dimagnesium silicide (Mg2Si) [Fm-3m, cubic] (+1.2% uniaxial strain along [111]) was studied in PBE, where its cell volume per atom equals 21.8 Å3/atom. When unstrained Mg2Si (Fm-3m) is measured, the volume is 21.22 Å³/atom (diffraction).